DFT results

At the HSE level, ScPdNi4 [F-43m] (+3% uniaxial strain along [110]) shows a volume per atom of 12.8 A^3/atom.

According to r²SCAN, K2AuF [R-3m] has a volume per atom of 26.0 A^3/atom.

According to r²SCAN, ZnAl2O4 spinel (-2.25% uniaxial strain along [111], other dimensions held) (remark: without LO-TO splitting) has a maximum zone-center phonon frequency (no LO-TO splitting) of 803 cm-1. Experimentally, unstrained ZnAl2O4 (Fd-3m) has a highest zone-centre phonon of 758 cm⁻¹ (single crystal, Raman).

According to optB88-vdW, Sc2HfPd [P4/mmm] has a formation energy per atom of -0.44 eV atom⁻¹.

According to HSE, RhAsS [P213] has a calculated energy gap of 1.95 eV. Experiment gives RhAsS (phase not stated) a band gap of 1.2 eV.

At the HSE06+D3(BJ) level, TiMoS3Se [P3m1] shows an elastic stiffness c33 of 73.52 GPa, an elastic stiffness c44 of 16.65 GPa and a Voigt-Reuss-Hill Poisson ratio ν_VRH of 0.246.

At the r2SCAN+D3(BJ) level, ZnAt2 [P42/nmc] shows a calculated min. direct gap of 1.755 eV.

According to PET-MAD-S 1.6 (machine-learned potential), In5Ga2P5As2 [R3m] (-1.5% biaxial strain in the (0001) plane) has an elastic strain energy of 4.916 meV per atom and an average in-plane stress (tensile positive) of -2.148 GPa.

According to HSE, B19 VPt (+0.8% uniaxial strain along [010]) has a minimum optical phonon frequency ω_min at the Γ point (imaginary modes negative) of -66.91 cm-1.

At the GGA-PBEsol level, ReB2-type RuB2 (+1% uniaxial strain along [0001]) shows a minimum optical phonon frequency ω_min at the Γ point (imaginary modes negative) of 177.6 cm-1.

At the GGA-PBEsol level, zinc-blende ZnSe [F-43m] (+1% uniaxial strain along [110]) shows an elastic strain energy of 0.492 meV per atom and a uniaxial stress (+ tensile, − compressive) of 0.778 GPa.

According to r²SCAN, La5Ag [P4/mmm] (+3% biaxial strain in the (110) plane) has a calculated energy gap of 0.00 eV.

According to r²SCAN, K3Zn2F7 [I4/mmm] (+2.4% biaxial strain in the (100) plane) has a low-frequency dielectric constant of 8.3.

At the GGA-PBEsol level, NaCdIrH6 [F-43m] shows a volume per atom of 9.1 A^3/atom.

At the SCAN0 level, SrV2O6 [C2/m] shows a calculated energy gap of 5.48 eV.

At the r²SCAN level, orthorhombic GdScO3 (-3% uniaxial strain along [001], other dimensions held) shows a highest spin moment of any atom of 6.907 μ_B, an elastic strain energy of 10.63 meV per atom and a uniaxial stress (+ tensile, − compressive) of -9.121 GPa.